Computed values

formula & space group & case & theory & remark & result & lab value \\
\hline
Li$_{2}$SbNbO$_{6}$ & R$\bar{3}$, #148 & -2% [11$\bar{2}$0] uniaxial strain & PBEsol & - & elastic strain energy 2.901 meV/atom; axial stress under uniaxial loading (tensile positive) -4.446 GPa & - \\
KTiHf2O6 & Fm-3m & - & PBE & - & V/N 13.9 Å^3/atom & - \\
AgAlO2 & R3m & - & GW (G0W0 from PBE) & - & theoretical bandgap 2.12 eV & AgAlO2 (orthorhombic β, Pna21): band gap 2.95 eV \\
GeBi$_{3}$SbTe$_{7}$ & P3m1, #156 & - & rVV10 & - & unit-cell edge length a 4.438 Å; lattice constant c 24.17 Å; ρ$_{calc}$ 6.906 g/cm3; ⟨d$_{NN}$⟩ 3.111 Å; distance from germanium to the closest atom in its first coordination shell 3.067 Å; longest center-to-vertex distance in the Ge coordination polyhedron 3.077 Å & - \\
orthorhombic calcium hafnium oxide & - & (100) in-plane biaxial strain of +1.5% & LDA & - & longest center-to-vertex distance in the Hf coordination polyhedron 2.082 Å; strain along the (100) plane normal -1.045 % & - \\
SnTiS$_{4}$ & P3m1, #156 & - & PBE+D3(BJ) & doubtful & m$_{h}$* (harmonic average over directions) 0.756 m₀ & - \\
AuBO$_{2}$ & P3m1, #156 & - & PBEsol & - & formation energy per atom -0.93 eV/atom & - \\
WMoN2 & Pmma & +1% uniaxial strain along [010] & r2SCAN & - & V/N 10.1 Å^3/atom & - \\
Mn$_{3}$AlAuO$_{8}$ & Cm, #8 & - & PBEsol & - & net magnetization 0.68 μB/atom & - \\
Sn$_{2}$Ir$_{3}$Mn$_{3}$ & P4mm, #99 & - & r2SCAN & - & density of electronic states g(E) within roughly 0.2 eV on either side of the Fermi level 0.634 states/eV per atom; degree of spin polarisation around E$_{F}$ -40.45 %; maximum local spin moment 3.426 μB & - \\
Ga$_{2}$B$_{2}$N$_{3}$As & Pmm2, #25 & pressure: 4 GPa & r2SCAN+rVV10 & - & conduction-band effective mass 0.23 m₀ & - \\
MnSe (manganese monoselenide) & Cmc2$_{1}$, #36 & - & PBE & - & maximum local spin moment 4.463 μB & - \\
ordered In$_{0.75}$Ga$_{0.25}$Te$_{0.5}$Se$_{0.5}$ & F222, #22 & -1% [001] uniaxial strain & HSE06 & - & theoretical minimum direct band gap 0.460 eV & - \\
ordered Sn$_{0.5}$Ge$_{0.5}$S$_{0.5}$Te$_{0.5}$ & Cm, #8 & -3% [010] uniaxial strain & PBE & - & unit-cell edge length a 7.602 Å; length of lattice vector b 4.061 Å; lattice constant c 7.283 Å; ρ$_{calc}$ 5.409 g/cm3; ⟨d$_{NN}$⟩ 2.687 Å; distance from sulfur to the closest atom in its first coordination shell 2.611 Å & - \\
NbMo$_{2}$N$_{3}$ & P$\bar{6}$, #174 & -1.5% [0001] uniaxial strain & PBEsol & - & V/N 10.8 Å^3/atom & - \\
ordered In$_{0.75}$Al$_{0.25}$N & Pm, #6 & +2% [100] uniaxial strain & PBEsol & doubtful: the gap is so narrow that the bands may be inverted & m$_{h}$* (harmonic average over directions) 0.122 m₀ & - \\
PtFe$_{6}$Mn & Cmmm, #65 & pressure: 4.5 GPa & PW91 & - & density of electronic states g(E) within roughly 0.2 eV on either side of the Fermi level 0.912 states/eV per atom; degree of spin polarisation around E$_{F}$ 17.16 %; maximum local spin moment 2.566 μB & - \\
Ag2V3S6Te & P-62m & +2.4% uniaxial strain along [1-100] & vdW-DF & - & density of electronic states g(E) within roughly 0.4 eV on either side of the Fermi level 0.478 states/eV per atom & - \\
MnO2 & P42nm & - & mBJ & - & net magnetization 0.00 μB/atom & - \\
face-centered cubic elemental lead & - & - & PBEsol & - & ρ$_{calc}$ 11.51 g/cm3; ⟨d$_{NN}$⟩ 3.484 Å; unit-cell edge length a 4.927 Å; mean Pb-site bond distance (CN = 12) 3.484 Å & density 11.3 g/cm³ (fc cubic, 293 K), a = 4.939 Å (fcc, 293 K) \\
InS (indium(II) sulfide) & P6$_{3}$/mmc, #194 & - & PBE & - & V/N 23.1 Å^3/atom & InS (Pnnm): volume 23.29 Å³/atom (diffraction) \\
NbWCSi & R3m, #160 & (0001) biaxial strain, ε$_{∥}$ = +3.6%, ε$_{⊥}$ = 0 & r2SCAN & - & density of electronic states g(E) within roughly 0.2 eV on either side of the Fermi level 0.736 states/eV per atom; Fermi velocity averaged over the Fermi surface 3.864 10⁵ m/s; elastic strain energy 44.36 meV/atom; avg. in-plane stress (+ = tension) 13.60 GPa & - \\
Cs2SeBr3I3 & R3m & - & SevenNet-l3i5 (machine-learned potential) & - & lowest zone-centre optic mode frequency (negative when imaginary) 14.68 1/cm & - \\
ordered MgTe$_{0.25}$Se$_{0.75}$ & P$\bar{4}$3m, #215 & - & PBEsol & - & V/N 27.8 Å^3/atom & - \\
L12 Fe$_{3}$Pt & - & - & PBE & - & density of electronic states g(E) within roughly 0.2 eV on either side of the Fermi level 1.122 states/eV per atom; degree of spin polarisation around E$_{F}$ -60.99 %; maximum local spin moment 2.720 μB & ordered moment 2.7 μB (ordered fcc, for Fe) \\
AlTi$_{4}$GeC$_{2}$ & P$\bar{6}$m2, #187 & - & PBE & - & theoretical bandgap 0.00 eV & - \\
In$_{2}$Sc$_{2}$YN$_{5}$ & R$\bar{3}$m, #166 & (0001) in-plane biaxial strain of -0.8% & PBEsol & - & V/N 12.2 Å^3/atom & - \\
TaBiBa$_{2}$O$_{6}$ & R$\bar{3}$, #148 & (0001) biaxial strain, ε$_{∥}$ = +2%, ε$_{⊥}$ = 0 & MACE-MPA-0 (machine-learned potential) & - & elastic strain energy 12.22 meV/atom; avg. in-plane stress (+ = tension) 5.693 GPa & - \\
SnZn$_{4}$Se$_{5}$ & R$\bar{3}$m, #166 & - & LDA (VWN) & - & density of electronic states g(E) within roughly 0.2 eV on either side of the Fermi level 0.123 states/eV per atom & - \\
Ti2Si3C5 & P3m1 & - & MACE-MPA-0 (machine-learned potential) & - & lowest zone-centre optic mode frequency (negative when imaginary) 94.93 1/cm & - \\
Ge7Si & Pmm2 & +1.5% biaxial strain in the (100) plane & PBE & - & theoretical bandgap 0.00 eV & - \\
Ba2LaCu2TlO7 & Pmm2 & +0.5% uniaxial strain along [001] & PBEsol & - & V/N 14.6 Å^3/atom & - \\